How well do first-principles methods describe Fe7Sb10O18Br8 (P-1)?

Volume
- expt.: 18.91 Å³/atom (293 K, diffraction)
- calculated, r2SCAN+U+rVV10: 18.82 Å³/atom